Ge3Si (No. 8), neutral Si-on-Ge antisite (site 5 of 12), calculated in a cell of 64 atoms; DFT-HSE06; calculated largest gap near EF 1.052 eV; calculated ε(lowest unoccupied) − ε(highest occupied) 1.052 eV
Hf3ZrC2N2(010) slab (No. 12), 4.9 Å slab; DFT-PBEsol; E_vac − EF 3.44 eV
LaPdGa2Si(100) slab (No. 44), 6.3 Å slab; DFT-PBEsol; electronic density of states near the Fermi level (within about 0.2 eV) 0.698 states/eV per atom
CuAl5 (No. 187); GAM; electronic density of states near the Fermi level (within about 0.4 eV) 0.395 states/eV per atom
BaPtGaSnGe (No. 39); DFT-PBEsol; bulk modulus B0 75 GPa
Li2BaSrSb2 (No. 164); DFT-PBEsol; direction-averaged hole mass mh (harmonic mean) 0.169 mₑ; Voigt–Reuss–Hill shear modulus 26.42 GPa; Young's modulus E in the Hill approximation 63.00 GPa; C11 78.29 GPa; C12 13.62 GPa
Y6Ge3Se2Te (No. 12), neutral Y-site vacancy (next to 3 Ge, 2 Se and 1 Te), 36 atoms per supercell, pure elements as reference; DFT-HSE06 (remark: doubtful: it includes the strain energy of another functional's geometry); formation energy 5.12 eV
Cs3Au2Br(110) slab (No. 123), 5.9 Å slab; DFT-PBEsol; E_vac − E_CBM 1.64 eV
MnMo5Ru2C4N4 (No. 156), small pair separation; r2SCAN+SOC (remark: doubtful: the cells may differ in a second way, such as a distortion that only some of them made, so their differences needn't come from the stated change); binding energy Eb of the defect pair (negative for attraction) -0.533 eV
CaLaN4 (No. 5); rMS-RPBEl; electronic density of states near the Fermi level (within about 0.4 eV) 0.454 states/eV per atom
YWN3(010) slab (No. 26), 11.8 Å slab; DFT-PBEsol; valence band maximum below the vacuum level 5.15 eV
Al5PSb4 (No. 82), neutral P-site vacancy, calculated in a cell of 40 atoms; DFT (LDA) (remark: doubtful: the cell's symmetry or starting geometry may have kept it from a lower structure); calculated ε(lowest unoccupied) − ε(highest occupied) 0.000 eV
SnPbS2 (No. 47), neutral Sn-on-Pb antisite (site 1 of 2), calculated in a cell of 24 atoms; DFT-r2SCAN; mean outward relaxation of the nearest neighbours around the defect -0.043 Å; largest host-atom relaxation distance 0.046 Å
CaNiAsN (P4/nmm), Ti substituting for Ca, 1 in 8; DFT-r2SCAN; cell parameter a 3.694 Å; unit-cell edge length c 8.517 Å; average distance from the impurity site to the 5 nearest atoms 2.133 Å; change in cell volume per atom -1.546 %
GaAlNSb (No. 9), As at the N position, substitution level 1/8; DD-r2SCANH+SOC; calculated largest gap near EF 0.949 eV; calculated ε(lowest unoccupied) − ε(highest occupied) 0.949 eV
HfTa3C2As2 (P3m1), (11-20) surface, 8.3 Å film; HISS; electronic density of states near the Fermi level (within about 0.2 eV) 0.327 states/eV per atom
ZrPd2Zn2 (No. 127); DFT-PBEsol; wavenumber of the lowest-lying optical phonon at the Brillouin zone centre (negative if imaginary) 54.73 1/cm
Nb2MoSe4Te2 (No. 156); PBEsol+DMFT; highest long-lived on-site d-electron moment in the paramagnetic (PM) phase 0.320 μ_B; instantaneous d-shell moment (maximum over sites) 1.800 μ_B
SrCuGe(110) slab (No. 109), 4.6 Å slab; r2SCAN+D3(BJ); surface energy 1.02 J m⁻²
WN2 (No. 227), Nb at the W position, substitution level 1/8; PET-OMat-S (machine-learned potential); substitutional energy 0.18 eV
YCo2P2 (No. 129), Zn at the Co position (4-fold site), substitution level 1/16; PBEsol+DMFT; highest long-lived on-site d-electron moment in the paramagnetic (PM) phase 0.338 μ_B; instantaneous d-shell moment (maximum over sites) 1.420 μ_B
SrP2 (No. 14); DFT-HSE06; calculated band-gap energy 1.30 eV; vs experimental value: band gap 1.3 eV (UV-vis spectroscopy)
ZnN6 (C2); SevenNet-0 (machine-learned potential); bulk modulus B0 19 GPa
Cd3Zn5Te8 (Cm), Cl substituting for Te (site 6 of 8), 1 in 24; SOGGA; calculated largest gap near EF 0.463 eV; calculated ε(lowest unoccupied) − ε(highest occupied) 0.000 eV